DFT results

Formula, Space group, System, measured, Functional, Remark, Result
HgSnBi2, Pmmn, -, -, HSE06 hybrid DFT, -, calculated band gap 0.0 eV
Hf3Ti3CoSeS, P-6, +1.6% isotropic strain within the (0001) plane, -, PET-OMAD-S (machine-learned potential), -, "energy relative to the unstrained cell 4.934 meV/atom; mean in-plane stress, positive in tension 3.196 GPa"
Pt9AuSn2, P4/mmm, +3% isotropic strain within the (001) plane, -, v2-sregTM, -, density of states within about 0.4 eV of the Fermi level 0.816 states/eV per atom
TlC4O2F2, P-1, [010] axis strained uniaxially by -0.75%, -, DFT (PBEsol), -, calculated band gap 2.9 eV
alpha-Zn2V2O7, -, -, -, HSE12s, -, calculated band gap 4.4 eV
AsSe2, R-3m, -, -, optB86b-vdW, -, formation energy 0.0 eV/atom
Na2IrBr6, Fm-3m, -, -, rMGGAC, -, density of states within about 0.2 eV of the Fermi level 0.877 states/eV per atom
CuSi, Immm, -, -, SCAN, -, calculated band gap 0.0 eV
VMnCo4Ga2, R-3m, +3% isotropic strain within the (0001) plane, -, r2SCAN meta-GGA, -, strain normal to the (0001) plane -1.490 %
BaSrAg2P2, P-3m1, -, -, MS2, -, calculated band gap 0.3 eV
MgHfPd2, Fm-3m, -, -, DFT-LDA, -, bulk modulus 154 GPa
Sc5Ta4S, I4/mmm, -, -, PET-OMat-S (machine-learned potential), -, volume 21 Å³/atom
Ni4TiSi3, Cmm2, -, -, HSE06 hybrid DFT, -, calculated band gap 0.0 eV
TiHf2TaO8, C222, -, -, r2SCAN meta-GGA, not the ground state, density 7.406 g/cm³; mean distance to the nearest neighbour 2.002 Å; lattice constant a 5.600 Å; lattice constant b 10.22 Å; lattice constant c 5.594 Å; mean distance from the Ta site to its 6 nearest neighbours 1.995 Å
Cu2CdSnS4, C2, -, Cu2CdSnS4 (I-42m): band gap = 1.38 eV, HSE06+D3(BJ), -, calculated band gap 0.0 eV
Ti2SiMoC4, P3m1, -, -, MACE-MPA-0 (machine-learned potential), -, shear modulus (Hill average) 64.68 GPa; Young's modulus (Hill average) 172.1 GPa; elastic constant C11 265.8 GPa; elastic constant C12 122.5 GPa; elastic constant C13 116.5 GPa; elastic constant C33 281.6 GPa
Fe4Pt5Ni, P4/mmm, pressure: 1.5 GPa, -, optPBE-vdW, -, net magnetic moment 1.4 μB/atom
TiAl3-type TaPd3, -, -, volume = 15.01 Å³/atom (diffraction), EAM (force field), -, volume 16 Å³/atom
Co4PtPdNi2, Cmmm, at 10 GPa, -, r2SCAN meta-GGA, -, net magnetic moment 1.2 μB/atom
KMgBiI6, P312, "+1.5% (0001) biaxial strain, out-of-plane dimension fixed", -, DFT (PBEsol), -, "energy relative to the unstrained cell 2.096 meV/atom; mean in-plane stress, positive in tension 0.514 GPa"
Mo8Pd, I4/mmm, -, -, DFT-LDA, doubtful: it includes the strain energy of another functional's geometry, formation energy 0.1 eV/atom
FeGaO4, I41md, -0.8% biaxial strain in the (001) plane, -, HSE12s, doubtful: the gap is so narrow that the bands may be crossed or inverted, calculated smallest direct gap 0.765 eV
CuNiSbS3, P212121, -, -, HSE06 hybrid DFT, -, calculated band gap 1.4 eV
AlBPSb, Pm, "-3% (001) biaxial strain, out-of-plane dimension fixed", -, r2SCAN meta-GGA, -, "energy relative to the unstrained cell 23.20 meV/atom; mean in-plane stress, positive in tension -6.432 GPa"